When tetragonal Zn4Se3Te (I-42m) is calculated with HSE06, the volume is 24.5 Å³/atom.
When the (100) tetragonal Ni2CaSiAs surface (I4mm) (7.9 Å slab) is calculated with BLYP, the calculated band gap is 0.00 eV.
We ran HSE06 on the neutral Nb vacancy (8-fold site) in tetragonal RhWNb6 (I4/mmm) (32-atom supercell, referenced to the pure elements) (remark: doubtful: it includes the strain energy of another functional's geometry) and found that its formation energy is 3.69 eV.
When a B-for-N substitution (site 3 of 3) in trigonal Ta5HfN6 (P-3m1) (1-in-24 replacement) is calculated with PBEsol, the substitution energy is 2.32 eV.
Measurements on PbO2 (P42/mnm) find a volume of 13.87 Å³/atom (diffraction). We ran optB88-vdW on beta-plumbic oxide and found that its volume is 15.3 Å³/atom.
We ran optB88-vdW on an Ag-for-Ir substitution in tetragonal Ir2SrGe2 (I4/mmm) (1-in-10 replacement) (remark: doubtful: it includes the strain energy of another functional's geometry) and found that its substitution energy is 1.47 eV.
When a Pb-for-Mn substitution in full-Heusler AlCo2Mn (1-in-8 replacement) is calculated with r2SCAN, the density of states within about 0.4 eV of the Fermi level is 0.673 states/eV per atom, the spin polarisation near the Fermi level is 8.29 %, the net spin moment of the cell is 33.25 μB and the largest spin moment on one atom is 3.117 μB.
When a neutral Nb-on-Al antisite in Nb2V3Al (R-3m) (24-atom cell) is calculated with PBEsol, the density of states within about 0.4 eV of the Fermi level is 1.028 states/eV per atom.
When a Bi-for-Pb substitution (site 3 of 3) in trigonal Sn2TiPb3O9 (P3m1) (1-in-6 replacement) is calculated with HSE06, the calculated widest gap near the Fermi level is 3.318 eV and the calculated gap between filled and empty levels is 0.000 eV.
When the (100) perovskite calcium metaplumbate surface (11.8 Å slab) is calculated with HISS, the electron affinity is 5.33 eV.
When trigonal VHfBr6 (P-31m) is calculated with r²SCAN+D3(BJ), the lattice constant a is 6.618 Å and the lattice constant c is 6.356 Å.
We ran r2SCAN on a Ni-for-Al substitution in tetragonal AlCuPt2 (P4/mmm) (1-in-8 replacement) and found that its density of states within about 0.4 eV of the Fermi level is 0.354 states/eV per atom.
We ran PBEsol on a Ta-for-Ti substitution in tetragonal Ir5TiMg2B2 (P4/mbm) (1-in-4 replacement) (remark: doubtful) and found that its substitution energy is 0.67 eV.
We ran r2SCAN on rhombohedral Zn3Mg2S2Te3 (R3m) and found that its formation energy is -0.88 eV/atom.
We ran PBEsol on monoclinic KGeF3 (P2_1/m) and found that its lowest optical phonon at the zone centre (negative if imaginary) is 44.34 cm⁻¹.
When the neutral Al vacancy (next to 6 Al, 2 Cu, 3 Mo and 1 W) in orthorhombic Al10Cu2Mo3W (Cmmm) (32-atom supercell, referenced to the pure elements) is calculated with r2SCAN, the formation energy is 3.30 eV.
When the (110) surface of MgRuNiGa (F-43m) (10.5 Å film) is calculated with optB86b-vdW (remark: doubtful), the density of states within about 0.2 eV of the Fermi level is 0.672 states/eV per atom.
When the (10-10) trigonal Ni3Sr2 surface (P-3m1) (7.0 Å slab) is calculated with PBEsol, the net magnetic moment is 0.22 μB/atom.
When a Ti-for-Nb substitution (next to 4 Ge, 4 Nb, 4 Ni and 1 Si) in tetragonal Ni2Nb2GeSi (P4mm) (1-in-8 replacement) is calculated with r2SCAN, the density of states within about 0.4 eV of the Fermi level is 0.695 states/eV per atom.
We ran SevenNet-l3i5 (machine-learned potential) on a S-for-P substitution in monoclinic Al2Ga4N5P (Cm) (1-in-6 replacement) and found that its substitution energy is -1.05 eV.
When a neutral Zn interstitial in monoclinic ZnRu2La2 (C2/m) (30-site supercell) is calculated with HSE06, the density of states within about 0.4 eV of the Fermi level is 0.426 states/eV per atom.
We ran r2SCAN on monoclinic IrMgO4 (P2_1/c) and found that its formation energy is -1.44 eV/atom.
When the (110) tetragonal HfSc2Mg surface (P4/mmm) (4.5 Å slab) is calculated with WC (remark: doubtful: it includes the strain energy of another functional's geometry), the surface energy is 1.34 J/m2.
When cubic Al3Fe5 (Im-3m) is calculated with PBEsol+SOC, the density of states within about 0.4 eV of the Fermi level is 1.038 states/eV per atom, the largest spin moment on one atom is 2.124 μB and the largest orbital moment on one atom, in size is 0.045 μB.
We ran PBEsol on neutral Cu on the Rh site in tetragonal Cu2RhMg (P4/mmm) (32-site supercell) and found that its density of states within about 0.4 eV of the Fermi level is 0.433 states/eV per atom.
We ran PET-OMat-S+D3(BJ) (machine-learned potential) on trigonal RhKRb2Cl6 (P-3m1) (remark: without LO-TO splitting) and found that its highest zone-center phonon frequency is 303 cm-1.
We ran HISS on the (010) monoclinic SnLiBr3 surface (P2_1/m) (4.3 Å slab) and found that its calculated band gap is 4.48 eV.
When a Ca-for-K substitution in tetragonal NbKRb2O4 (I-42m) (1-in-4 replacement) is calculated with PBEsol (remark: doubtful), the net spin moment of the cell is 0.185 μB and the largest spin moment on one atom is 0.021 μB.
We ran HSE06 on the (110) tetragonal Ni4IrSc5 surface (P4/mmm) (6.6 Å slab) (remark: doubtful: it includes the strain energy of another functional's geometry) and found that its surface energy is 1.50 J/m2.
When a Co-for-Si substitution (site 1 of 3) in orthorhombic pentatantalum trisilicide (Fmmm) (1-in-12 replacement) is calculated with HSE12s, the density of states within about 0.4 eV of the Fermi level is 0.262 states/eV per atom.
When the (010) surface of Sc2Pt4AlGe (Amm2) (5.3 Å film) is calculated with r2SCAN, the work function is 4.12 eV.
We ran HSE06 on Mg4Zn3CdS8 (P1) and found that its hole mass (harmonic mean over directions) is 0.576 m_e and its energy of mixing from MgCdS2 and MgZnS2 in the Cm structure is 2.795 meV/atom.